Simulation summary

At the PBE level, FePb2TaO6 (Pmm2) shows a mean density of states in a window of roughly ±0.2 eV centred on EF of 0.235 states/eV per atom, a degree of spin polarisation around EF of -53.02 % and a largest atomic spin magnetic moment of 3.626 μB. When FePb2TaO6 (alloy, R3m) is measured, the ordered moment is 3.08 μB (for Fe, 10 K, neutron powder diffraction).
At the LDA level, tetragonal LaPd₂Ge₂ (I4/mmm, tetragonal) (-4.5% strain along [001], no Poisson relaxation) shows a mean density of states in a window of roughly ±0.2 eV centred on EF of 0.495 states/eV per atom.